At the LAK level, orthorhombic In₂AlPSb₂ (Imm2, #44) shows a theoretical electronic band gap of 0.80 eV.
According to BLYP, cubic Zn₄SO₃ (P4̄3m, #215) has a theoretical electronic band gap of 0.58 eV.
At the r²SCAN level, a (0001)-oriented film of trisilicon tetranitride (thickness ≈ 7 Å, Sb substituted for the outermost N) shows a theoretical electronic band gap of 1.77 eV.
At the GGA-PBEsol level, the rhombohedral ScInN₂ (112̄0) surface (R3̄m, #166) (4.9 Å thick) shows a theoretical electronic band gap of 0.00 eV.
According to PBE+D3(BJ), tetragonal Zn₂TeS (P4̄m2, #115) has a theoretical electronic band gap of 1.00 eV. Experimentally, ZnS0.5Te0.5 (alloy) has a band gap of 2.36 eV.
At the GGA-PBE level, tetragonal YScN₂ (P4/mmm, #123) (remark: doubtful: the gap is so narrow that the bands may be crossed or inverted) shows a theoretical electronic band gap of 0.07 eV.
At the vdW-DF2 level, hexagonal cesium nickel trichloride (P6₃/mmc, #194) shows a theoretical electronic band gap of 1.17 eV. As measured, CsNiCl3 (P63/mmc) has an optical gap of 3.51 eV (powder, diffuse reflectance).
According to GGA-PBEsol, GeSn7 (P-43m) has a theoretical electronic band gap of 0.00 eV.
At the optB88-vdW level, the monoclinic Ir₂B₃ (100) surface (C2/m, #12) (20.9 Å thick) shows a theoretical electronic band gap of 0.00 eV.
According to GGA-PBE, the scheelite lanthanum orthoniobate (001) surface (5.9 Å thick) has a theoretical electronic band gap of 4.09 eV. In the lab, bulk LaNbO4 (monoclinic fergusonite, C2/c) shows a band gap of 4.35 eV (powder, UV-vis diffuse reflectance).
At the DFT-LDA level, the trigonal CdHgTe₂ (112̄0) surface (P3m1, #156) (6.8 Å thick) shows a theoretical electronic band gap of 1.40 eV.
According to GGA-PBE, a (001) film of HfVGe (about 7 Å thick (on the ordered crystal's own axes)) has a theoretical electronic band gap of 0.00 eV.
At the RPBE level, the monoclinic CdSb₄ (001) surface (P2₁/c, #14) (13.6 Å thick) (remark: doubtful: the gap is so narrow that the bands may be crossed or inverted) shows a theoretical electronic band gap of 0.06 eV.
At the PBE0 level, Ba3HfO5 (I4/mcm) shows a theoretical electronic band gap of 4.66 eV.
According to HSE, the tetragonal Li₂PdH₄ (101) surface (I4/mmm, #139) (11.0 Å thick) has a theoretical electronic band gap of 2.85 eV.
At the GGA-PBE level, the (11-20) surface of MgZnO2 (R-3m) (4.6 Å film) shows a theoretical electronic band gap of 0.21 eV. As measured, Mg0.5Zn0.5O (alloy) has a band gap of 4.5 eV (film, metastable solid solution).
According to GGA-PBE, the orthorhombic PbSi₂Ge₃ (010) surface (Imm2, #44) (6.1 Å thick) has a theoretical electronic band gap of 0.00 eV.
According to PBE+D4, the (001) surface of Li2HOI (Pnma) (9.7 Å film) has a theoretical electronic band gap of 3.88 eV.
At the PBEsol+D3 level, MgZn3O4 (Amm2) shows a theoretical electronic band gap of 1.40 eV. In experiments on MgZn3O4 (alloy, P63mc), the band gap is 3.83 eV (film, optical absorption).
According to HSE, rhombohedral LiScTe₂ (R3m, #160) has a theoretical electronic band gap of 2.09 eV.
At the GLLB-SC level, a (010)-oriented film of CsRbAu₂Se₂ (~11 Å thick, indexed on the ordered crystal's axes) shows a theoretical electronic band gap of 3.48 eV.
According to GGA-PBEsol, the (100) surface of CoNi2Al3 (Cmmm) (4.0 Å film) has a theoretical electronic band gap of 0.00 eV.
According to HSE03, the monoclinic palladium diantimonide (001) surface (C2/c, #15) (9.0 Å thick) has a theoretical electronic band gap of 0.00 eV. Measurements on bulk PdSb2 (Pa-3) find a band gap of 0 eV (a metal, no gap).
According to revPBE, the orthorhombic TaNbAsP (010) surface (Imm2, #44) (5.1 Å thick) has a theoretical electronic band gap of 0.00 eV.
According to PBE+D3, rhombohedral Mg₂InGa₃O₈ (R3̄m, #166) has a theoretical electronic band gap of 2.57 eV.
At the RPBE level, the (010) surface of lautite (CuAsS) (Pnma, #62) (3.8 Å thick) shows a theoretical electronic band gap of 0.34 eV.
At the GGA-PBEsol level, the monoclinic GeSiO₄ (001) surface (P2₁/c, #14) (4.7 Å thick) shows a theoretical electronic band gap of 4.25 eV.
According to TPSS, the monoclinic Y₂HfGeO₇ (010) surface (Cm, #8) (13.9 Å thick) has a theoretical electronic band gap of 3.95 eV.
According to PBE+D3(BJ), a nanosheet of InBiSb₄Se₆Te₃ has a theoretical electronic band gap of 0.66 eV.
At the GGA-PBE level, a nanosheet of rhombohedral GeBiSbTe₄ (R3m, #160) (2 monolayers) shows a theoretical electronic band gap of 0.49 eV. As measured, bulk GeBiSbTe4 (trigonal, R-3m) has a band gap of 0.2 eV.
According to HSE06@PBE, orthorhombic Mo₂WSn₆ (C222, #21) has a theoretical electronic band gap of 0.56 eV.
According to vdW-DF-cx, a sheet of gamma-In2S3 (P-3m1) (3 layers) has a theoretical electronic band gap of 0.62 eV. In experiments on In2S3 (γ, P-3m1), the optical gap is 1.44 eV (300 K, Sb-doped, absorption).